{"compound": "orthorhombic LiAlCr2V2O8", "space_group": "No. 36", "method": "r²SCAN+U", "cell volume per atom [Å³ per atom]": 9.8}
{"compound": "monoclinic LuTe3", "space_group": "No. 14", "method": "r²SCAN+rVV10", "cell volume per atom [Å³ per atom]": 33.5}
{"compound": "ZrN", "space_group": "R-3m", "method": "r2SCAN", "cell volume per atom [Å³ per atom]": 12.1, "expt.": "ZrN (Fm-3m): volume 11.99 Å³/atom (diffraction)"}
{"compound": "orthorhombic La4Cu2Te3", "space_group": "No. 36", "method": "r2SCAN", "cell volume per atom [Å³ per atom]": 29.9}
{"compound": "trigonal HfZrTlB2", "space_group": "No. 164", "method": "r2SCAN", "cell volume per atom [Å³ per atom]": 15.4}
{"compound": "orthorhombic Hf12PdZn4Bi2", "space_group": "No. 65", "method": "r²SCAN+rVV10", "cell volume per atom [Å³ per atom]": 21.1}
{"compound": "tetragonal BaRu2Sb2", "space_group": "No. 139", "method": "r²SCAN+rVV10", "cell volume per atom [Å³ per atom]": 24.1}
{"compound": "rhombohedral ordered BeTe0.5Se0.5", "space_group": "No. 160", "method": "HSE06+D3", "cell volume per atom [Å³ per atom]": 18.8}
{"compound": "orthorhombic LaBiAl2O6", "space_group": "No. 36", "method": "r2SCAN", "cell volume per atom [Å³ per atom]": 11.0}
{"compound": "orthorhombic NdAlO3", "space_group": "No. 63", "method": "r2SCAN", "cell volume per atom [Å³ per atom]": 14.1, "expt.": "NdAlO3 (R-3c): volume 10.69 Å³/atom (diffraction)"}
{"compound": "rhombohedral Hf2Zr5B4N4", "space_group": "No. 166", "method": "r2SCAN", "cell volume per atom [Å³ per atom]": 12.1}
{"compound": "Pb3In2Te3I2", "space_group": "Cmcm", "method": "r2SCAN", "cell volume per atom [Å³ per atom]": 36.8}
{"compound": "orthorhombic KSr2SmS4", "space_group": "No. 65", "method": "r2SCAN", "cell volume per atom [Å³ per atom]": 27.2}
{"compound": "rhombohedral In2(CN2)3", "space_group": "No. 167", "method": "r2SCAN", "cell volume per atom [Å³ per atom]": 14.1}
{"compound": "monoclinic Pb2Ta2O7", "space_group": "No. 5", "method": "r2SCAN", "cell volume per atom [Å³ per atom]": 13.8}
{"compound": "orthorhombic CuInSe2", "space_group": "No. 33", "method": "r²SCAN+rVV10", "cell volume per atom [Å³ per atom]": 24.2, "expt.": "CuInSe2 (I-42d): volume 24.30 Å³/atom (293 K, diffraction)"}
{"compound": "Dy3CdO2(BH4)2Br4F", "space_group": "P3", "method": "r²SCAN+rVV10", "cell volume per atom [Å³ per atom]": 14.5}
{"compound": "orthorhombic Fe7NiAuB8", "space_group": "No. 59", "method": "r2SCAN", "cell volume per atom [Å³ per atom]": 8.6}
{"compound": "monoclinic Pr2TbTaN4", "space_group": "No. 15", "method": "PBEsol", "cell volume per atom [Å³ per atom]": 14.3}
{"compound": "MgAl2O4", "space_group": "P213", "method": "r2SCAN", "cell volume per atom [Å³ per atom]": 9.4, "expt.": "MgAl2O4 (Fd-3m): volume 9.45 Å³/atom (diffraction)"}
{"compound": "tetragonal ReAuAlSi", "space_group": "No. 129", "method": "r2SCAN", "cell volume per atom [Å³ per atom]": 14.4}
{"compound": "monoclinic Co3Pt", "space_group": "No. 10", "method": "r2SCAN", "cell volume per atom [Å³ per atom]": 12.1}
{"compound": "cubic TiNb3O4", "space_group": "No. 223", "method": "r2SCAN", "cell volume per atom [Å³ per atom]": 12.2}
{"compound": "orthorhombic AlAs", "space_group": "No. 61", "method": "HSE06", "cell volume per atom [Å³ per atom]": 24.1, "expt.": "AlAs (F-43m): volume 22.67 Å³/atom (diffraction)"}